Simulation summary

crystal & symmetry & system & observed & functional & remark & top optical phonon [cm-1] \\
\hline
FeMoPPb & Pm & - & - & PET-OMat-S (machine-learned potential) & without LO-TO splitting & 395 \\
zinc-blende AlAs & F-43m & - & highest zone-centre phonon = 363 cm⁻¹ (zinc blende, Raman) & DFT-r2SCAN & without LO-TO splitting & 359 \\
LiLaMo2O8 & I-4 & - & - & DFT-PBE & without LO-TO splitting & 871 \\
SiSn & Fmmm & -3.6% biaxial strain in the (010) plane & - & GFN1-xTB (tight binding) & doubtful: it relaxed to a cell whose proportions differ from the given one's by over 8%; without LO-TO splitting & 531 \\
Hg5ZnS5Se & P2 & - & - & Stillinger-Weber (force field) & without LO-TO splitting & 406 \\
Al3PAs2 & Imm2 & -1% uniaxial strain along [010] & - & DFT-PBEsol & without LO-TO splitting & 421 \\
CdHgZn$_2$S$_4$ & P3m1 & +2% biaxial strain parallel to (10$\bar{1}$0), zero out-of-plane strain & - & SevenNet-l3i5+D3(BJ) (machine-learned potential) & without LO-TO splitting & 307 \\
zinc-blende AlP & F-43m & - & zone-centre TO phonon = 13.2 THz & PET-MAD-S 1.6+D3(BJ) (machine-learned potential) & without LO-TO splitting & 441 \\
PbTaAsO$_6$ & P312 & - & - & DFT-PBE & without LO-TO splitting & 725 \\
Si$_5$Ge$_3$ & P$\bar{4}$3m & under an applied pressure of 0.5 GPa & - & PBE+D2 & without LO-TO splitting & 482 \\
InAl2N3 & P3m1 & on the lattice of GaAl2N3 & - & DFT-PBE & without LO-TO splitting & 884 \\
C & Fd-3m & +1% biaxial strain in the (110) plane & unstrained C (diamond, Fd-3m): highest zone-centre phonon = 1332 cm⁻¹ (single crystal, Raman) & DFT-PBE & without LO-TO splitting & 1287 \\
Sn$_2$CGe & P$\bar{4}$m2 & under an applied pressure of 3 GPa & - & PET-OMAD-S (machine-learned potential) & without LO-TO splitting & 505 \\
MnNbO$_4$ & P2/c & - & - & CHGNet 0.3.0 (machine-learned potential) & not the ground state; without LO-TO splitting & 700 \\
PbCdSSe & R3m & - & - & BLYP & without LO-TO splitting & 274 \\
Si$_3$Ge$_5$ & Pmm2 & - & - & Tersoff (force field) & without LO-TO splitting & 496 \\
BaCa$_2$PbO & P4/mmm & - & - & DFT-PBE & without LO-TO splitting & 282 \\
In2PAs & P-4m2 & +2.25% shear strain between [001] and [100] & - & SevenNet-l3i5+D3(BJ) (machine-learned potential) & without LO-TO splitting & 321 \\
pyrite-type ZnS$_2$ & - & - & - & DFT-PBE & without LO-TO splitting & 480 \\
beta-NbRu & - & - & - & optB88-vdW & without LO-TO splitting & 111 \\
SnGe$_4$O$_5$ & I4/mmm & - & - & MACE-MPA-0 (machine-learned potential) & doubtful: it relaxed to a cell whose proportions differ from the given one's by over 8%; without LO-TO splitting & 484 \\
LiEuHfWO$_6$ & F$\bar{4}$3m & - & - & SevenNet-0 (machine-learned potential) & without LO-TO splitting & 855 \\
YGaN$_2$ & P3m1 & - & - & DFT-PBEsol & without LO-TO splitting & 698 \\
EuB$_6$ & Pm$\bar{3}$m & - & highest zone-centre phonon = 1238 cm⁻¹ (300 K, A1g, highest of the Raman-active modes, Raman scattering) & DFT-PBEsol & without LO-TO splitting & 1286 \\
pyrite PtP$_2$ & - & - & - & PET-MAD-S 1.6 (machine-learned potential) & without LO-TO splitting & 459 \\
GeSiO$_4$ & Cmmm & - & - & DFT-PBEsol & without LO-TO splitting & 871 \\
NiSi & Pmmn & +2.4% biaxial strain in the (100) plane & NiSi (Pnma): highest zone-centre phonon = 398 cm⁻¹ (film, Raman scattering at room temperature) & DFT (LDA) & without LO-TO splitting & 391 \\
orthorhombic tridymite (SiO$_2$) & C222$_1$ & uniaxial [100] strain of -0.8% & unstrained SiO2 (rutile (stishovite), P42/mnm): highest zone-centre phonon = 967 cm⁻¹ (Raman scattering) & DFT-r2SCAN & without LO-TO splitting & 1258 \\
B2 RuAl & Pm$\bar{3}$m & uniaxial [001] strain of -4.5% & - & DFT-PBE & without LO-TO splitting & 321 \\
In$_3$P$_2$As & Imm2 & - & - & r2SCAN+D3(BJ)-ATM & without LO-TO splitting & 332 \\
NaBa$_2$LaTi$_4$O$_{12}$ & P4/mmm & - & - & DFT-PBE & without LO-TO splitting & 784 \\
ScInGaN$_3$ & P$\bar{3}$m1 & lattice parameters set to ScInAlN$_3$ values & - & DFT-PBE & without LO-TO splitting & 654 \\